Calculated properties

formula	space group	case	functional	result	expt.
WMo₃S₇Se	P3m1	Re on the Mo site (site 3 of 3), 16.7% Re doping	PBE+D3(BJ)	lattice constant a 3.168 angstrom; lattice parameter c 24.22 angstrom; average distance from the dopant site to its 6 nearest neighbors 2.388 angstrom; relative change in mean atomic volume -0.216 %	-
TaSnS₃Se	Pm	2D form, number of layers: 1	LDA+SOC	DOS within ~0.2 eV of E_F 0.403 states/eV per atom	-
LiOH	P4/nmm	2D form, number of layers: 1	r2SCAN+D3(BJ)	enthalpy of formation -1.62 eV atom⁻¹	-
rock salt SrS	Fm3̄m	-	GGA-PBEsol	volume per atom 26.7 Å³ per atom	volume 27.26 Å³/atom (diffraction)
TiVSi₄ (titanium vanadium silicide)	F222	-	PET-OMAD-S (machine-learned potential)	bulk modulus 153 GPa	-
3C-Ag	-	-	GGA-PBEsol	volume per atom 16.6 Å³ per atom	volume 17.05 Å³/atom (293 K, diffraction)
W₄S₃Se₅	P3m1	neutral W vacancy (site 2 of 4), supercell of 36 atoms	PBE+D3(BJ)	avg. 1NN radial relaxation around the defect (+ outward, − inward) -0.011 angstrom; maximum host-atom displacement Δr_max 0.126 angstrom	-
Na₂HCl	C2/m	S on the Cl site, in-plane biaxial strain of +0.5%, (101̄0) orientation (pseudocubic {211}), 1-in-9 substitution	GGA-PBE	net magnetic moment of the simulation cell (spin only) 0.999 μ_B; highest spin moment of any atom 0.462 μ_B	-